formula; symmetry; functional; remark; result; observed
hexagonal perovskite Ba5Ta4O15; -; G0W0 with the Bethe-Salpeter equation (from r2SCAN); -; "theoretical E_g^opt (G0W0+BSE) 4.53 eV; lowest direct exciton energy (G0W0+BSE) 4.56 eV; theoretical binding energy of the exciton associated with the optical gap 0.56 eV"; optical gap 3.97 eV (hexagonal layered perovskite, powder, 298 K, UV-vis diffuse reflectance)
K2NaAlF6; Fm-3m; G0W0 with the Bethe-Salpeter equation (from r2SCAN); -; "theoretical E_g^opt (G0W0+BSE) 10.79 eV; lowest direct exciton energy (G0W0+BSE) 10.79 eV; theoretical binding energy of the exciton associated with the optical gap 1.59 eV"; -
MoO3; Pm; G0W0 with the Bethe-Salpeter equation (from r2SCAN); estimated for the indirect exciton, with the direct one at 2.52 eV; theoretical E_g^opt (G0W0+BSE) 1.42 eV; MoO3 (orthorhombic, Pnma): band gap 3.03 eV (powder, UV-vis diffuse reflectance)
Y2MgGeO6; P2_1/c, No. 14; G0W0 with the Bethe-Salpeter equation (from r2SCAN); -; "theoretical E_g^opt (G0W0+BSE) 7.01 eV; lowest direct exciton energy (G0W0+BSE) 7.01 eV; theoretical binding energy of the exciton associated with the optical gap 0.46 eV"; -
LiAlS2 (lithium aluminum disulfide); Pmc2_1, No. 26; G0W0 with the Bethe-Salpeter equation (from r2SCAN); -; "theoretical E_g^opt (G0W0+BSE) 5.11 eV; lowest direct exciton energy (G0W0+BSE) 5.13 eV; theoretical binding energy of the exciton associated with the optical gap 0.33 eV"; -
Na2TiO3; C2/c, No. 15; G0W0 with the Bethe-Salpeter equation (from r2SCAN); -; "theoretical E_g^opt (G0W0+BSE) 4.48 eV; lowest direct exciton energy (G0W0+BSE) 4.58 eV; theoretical binding energy of the exciton associated with the optical gap 1.94 eV"; -
Li6NbPS8; F-43m, No. 216; G0W0 with the Bethe-Salpeter equation (from r2SCAN); -; "theoretical E_g^opt (G0W0+BSE) 3.49 eV; lowest direct exciton energy (G0W0+BSE) 3.49 eV; theoretical binding energy of the exciton associated with the optical gap 1.91 eV"; -
Na2SrMg(PO4)2; P2_1/c, No. 14; G0W0 with the Bethe-Salpeter equation (from r2SCAN); -; "theoretical E_g^opt (G0W0+BSE) 7.93 eV; lowest direct exciton energy (G0W0+BSE) 7.93 eV; theoretical binding energy of the exciton associated with the optical gap 0.86 eV"; -
Cs2(N3)Br; P4/mmm; G0W0 with the Bethe-Salpeter equation (from r2SCAN); -; "theoretical E_g^opt (G0W0+BSE) 4.74 eV; lowest direct exciton energy (G0W0+BSE) 4.76 eV; theoretical binding energy of the exciton associated with the optical gap 2.06 eV"; -
alpha-caustic soda; Cmcm, No. 63; G0W0 with the Bethe-Salpeter equation (from r2SCAN); -; "theoretical E_g^opt (G0W0+BSE) 5.60 eV; lowest direct exciton energy (G0W0+BSE) 5.60 eV; theoretical binding energy of the exciton associated with the optical gap 1.26 eV"; -
SrSiF6 (strontium silicofluoride); R-3m, No. 166; G0W0 with the Bethe-Salpeter equation (from r2SCAN); -; "theoretical E_g^opt (G0W0+BSE) 11.39 eV; lowest direct exciton energy (G0W0+BSE) 11.39 eV; theoretical binding energy of the exciton associated with the optical gap 1.42 eV"; -
tetragonal inverse spinel magnesium orthostannate; -; G0W0 with the Bethe-Salpeter equation (from r2SCAN); estimated for the indirect exciton, with the direct one at 5.46 eV; theoretical E_g^opt (G0W0+BSE) 5.37 eV; -
Cs2HfO3; Cmcm; G0W0 with the Bethe-Salpeter equation (from r2SCAN); -; "theoretical E_g^opt (G0W0+BSE) 5.38 eV; lowest direct exciton energy (G0W0+BSE) 5.39 eV; theoretical binding energy of the exciton associated with the optical gap 0.87 eV"; -
tetragonal Na3PS4; P-421c; G0W0 with the Bethe-Salpeter equation (from r2SCAN); -; "theoretical E_g^opt (G0W0+BSE) 3.96 eV; lowest direct exciton energy (G0W0+BSE) 3.96 eV; theoretical binding energy of the exciton associated with the optical gap 0.52 eV"; band gap 4.05 eV (powder, UV-vis diffuse reflectance)
BaSO4; Pnma; G0W0 with the Bethe-Salpeter equation (from r2SCAN); -; "theoretical E_g^opt (G0W0+BSE) 8.55 eV; lowest direct exciton energy (G0W0+BSE) 8.59 eV; theoretical binding energy of the exciton associated with the optical gap 1.03 eV"; -